{"compound": "ordered ZrSSe0.5Te0.5", "space_group": "P3m1", "system": "under biaxial strain of +0.5% in the (0001) plane", "method": "r²SCAN", "mean density of states in a window of roughly ±0.2 eV centred on EF [states/eV per atom]": 0.227}
{"compound": "WInO4", "space_group": "P21/c", "system": "-2.4% uniaxial strain along [100]", "method": "SevenNet-0 (machine-learned potential)", "V/N [Å^3/atom]": 12.7}
{"compound": "LaPtAsO6", "space_group": "P312", "method": "MACE-MPA-0 (machine-learned potential)", "remark": "without LO-TO splitting", "ω_max(Γ) [cm-1]": 649}
{"compound": "MgNb2O6", "space_group": "C2/m", "measured": "MgNb2O6 (Pbcn): optical gap = 4.2 eV (single crystal, 15 K, optical absorption edge)", "method": "HSE06", "calculated electronic band gap [eV]": 5.49}
{"compound": "Al3P2As", "space_group": "Imm2", "system": "under biaxial strain of -0.8% in the (001) plane", "method": "PET-OMAD-S (machine-learned potential)", "mean phonon thermal conductivity κph at a temperature of 300 K [W/(m·K)]": 39.36, "orientation-averaged phonon thermal conductivity at room temperature for isotopically pure material [W/(m·K)]": 39.36}
{"compound": "YGdAl4", "space_group": "F-43m", "method": "PBEsol", "magnetic moment per atom [Bohr magnetons per atom]": 1.26}
{"compound": "ordered AlAs0.8Sb0.2", "space_group": "I-4m2", "method": "rSCAN", "remark": "doubtful: it includes the strain energy of another functional's geometry", "enthalpy of formation [eV/atom]": -0.55}
{"compound": "CaInO2Cl", "space_group": "C2/m", "method": "HSE06", "calculated electronic band gap [eV]": 4.35}
{"compound": "LiNbTe2", "space_group": "P63/mmc", "method": "PET-OMat-S (machine-learned potential)", "lowest optical phonon frequency at Γ (imaginary shown as negative) [cm-1]": 33.73}
{"compound": "HfZr2SnC4", "space_group": "P3m1", "method": "r²SCAN", "lowest optical phonon frequency at Γ (imaginary shown as negative) [cm-1]": 65.54, "mean phonon thermal conductivity κph at a temperature of 300 K [W/(m·K)]": 45.67, "in-plane (⊥ c) lattice thermal conductivity at room temperature [W/(m·K)]": 58.02, "κL,c(300 K) [W/(m·K)]": 20.95, "orientation-averaged phonon thermal conductivity at room temperature for isotopically pure material [W/(m·K)]": 54.52}
{"compound": "Hf2CTe", "space_group": "R-3m", "method": "PBEsol", "lowest optical phonon frequency at Γ (imaginary shown as negative) [cm-1]": 111.4, "basal-plane resistivity due to electron-phonon scattering at room temperature [uOhm cm]": 21.96, "phonon contribution to the c-axis resistivity at room temperature [uOhm cm]": 86.18, "electron-phonon coupling constant λ": 0.266, "300 K electron mean free path [nm]": 8.663}
{"compound": "Sc2In2Al3N7", "space_group": "R3m", "method": "PBEsol", "enthalpy of formation [eV/atom]": -1.01}